Simulation summary

Q: What does HSE06 give for BaCuF4 (Cmc21)?
A: The net magnetization is 0.2 μ_B/atom.

Task: estimate the vdW-DF2 result for a MnSiSb2(11-20) slab (P3m1) (d_slab = 4.0 Å).
Answer: net magnetization 0.9 μ_B/atom

Q: What does PBE give for a Ni3Fe(100) slab (I4/mmm) (d_slab = 3.5 Å)?
A: The net magnetization is 1.3 μ_B/atom.

Task: estimate the PBE+U result for Rb2NiO2 (I4/mmm).
Answer: net magnetization 0.4 μ_B/atom

Task: estimate the HSEsol result for a sheet of VOBr.
Answer: net magnetization 0.7 μ_B/atom

Task: estimate the r2SCAN result for a MnPd4Zn(010) slab (P21/m) (d_slab = 8.3 Å) (remark: not the ground state).
Answer: net magnetization 0.8 μ_B/atom

Q: What does r2SCAN give for L21 MnNi2Sn?
A: The net magnetization is 1.1 μ_B/atom.
Experiment gives MnNi2Sn (Fm-3m) a saturation moment per atom of 1.02 μB.

Q: What does r2SCAN give for NiFe (C2/m)?
A: The net magnetization is 1.7 μ_B/atom.
As measured, Fe0.5Ni0.5 (alloy, Fm-3m) has a saturation moment per atom of 1.65 μB (magnetisation).

Task: estimate the PBE result for a Co2PtAl(110) slab (Pmmm) (d_slab = 8.5 Å).
Answer: net magnetization 0.7 μ_B/atom

Task: estimate the PBE result for a Li2MnCoAs2(001) slab (P-4m2) (d_slab = 6.2 Å) (remark: doubtful).
Answer: net magnetization 0.3 μ_B/atom

Q: What does PBEsol give for a CoPtCu5(010) slab (Cm) (d_slab = 5.2 Å)?
A: The net magnetization is 0.3 μ_B/atom.

Q: What does PBEsol give for Mo3WPt6Au6 (I4mm)?
A: The net magnetization is 0.5 μ_B/atom.

Task: estimate the revPBE result for NiWO4 (P2/c).
Answer: net magnetization 0.3 μ_B/atom

Task: estimate the r2SCAN result for a PtNi2(001) slab (Immm) (d_slab = 11.6 Å).
Answer: net magnetization 0.7 μ_B/atom

Task: estimate the PBE result for a (311) slab of aluminium (Al) (about 11 Å thick, with titanium in place of the outermost aluminum).
Answer: net magnetization 0.2 μ_B/atom

Q: What does PBE give for a (100) slab of WRuO4 (approximately 10 Å in thickness, {110}-oriented in the parent tetragonal frame, sulfur in place of the outermost oxygen)?
A: The net magnetization is 0.1 μ_B/atom.

Task: estimate the revPBE result for Cs2MnH5F (I4mm).
Answer: net magnetization 0.3 μ_B/atom

Q: What does PBE give for SrCaVTaO6 (Pmmm)?
A: The net magnetization is 0.2 μ_B/atom.

Task: estimate the vdW-DF2 result for a (100) slab of manganese aluminum germanide (MnAlGe) (about 10 Å thick, with iron in place of the outermost manganese).
Answer: net magnetization 0.7 μ_B/atom

Task: estimate the LAK result for TiAlO3 (R3c).
Answer: net magnetization 0.2 μ_B/atom

Task: estimate the SCAN result for the (11-20) surface plane of copper chromium disulfide (CuCrS2) (R3m) (d_slab = 3.5 Å).
Answer: net magnetization 0.8 μ_B/atom

Task: estimate the PBEsol result for a GdPd3(111) slab (Pm-3m) (d_slab = 9.4 Å).
Answer: net magnetization 1.8 μ_B/atom

Task: estimate the PBE result for a CoCu(10-10) slab (P-3m1) (d_slab = 8.6 Å).
Answer: net magnetization 0.8 μ_B/atom

Task: estimate the r2SCAN result for a Fe2PtNi9(0001) slab (P-3m1) (d_slab = 18.6 Å).
Answer: net magnetization 1.1 μ_B/atom

Task: estimate the PBEsol result for a MnCoSb4(110) slab (P2/m) (d_slab = 11.4 Å).
Answer: net magnetization 0.4 μ_B/atom

Q: What does PBE give for a rutile molybdenum(IV) oxide(100) slab (d_slab = 9.3 Å)?
A: The net magnetization is 0.7 μ_B/atom.

Q: What does vdW-DF-cx give for a (010) slab of NbMn (thickness ≈ 11 Å, indexed as {110} in the underlying cubic cell, Cr substituted for the outermost Mn)?
A: The net magnetization is 0.1 μ_B/atom.

Q: What does PBEsol give for the (100) surface of CoCu2 (I4/mmm) (3.7 Å film)?
A: The net magnetization is 0.6 μ_B/atom.

Q: What does LDA give for Fe2CoNi (Pmmm)?
A: The net magnetization is 1.5 μ_B/atom.

Task: estimate the PBEsol result for the (110) surface of Mn2ZnAl (P4/mmm) (5.8 Å film).
Answer: net magnetization 1.5 μ_B/atom

Q: What does SCAN give for a two-dimensional structure of ReAg2Cl6 (R-3) (2L)?
A: The net magnetization is 0.3 μ_B/atom.

Task: estimate the rVV10 result for VSnS4 (C2/m).
Answer: net magnetization 0.1 μ_B/atom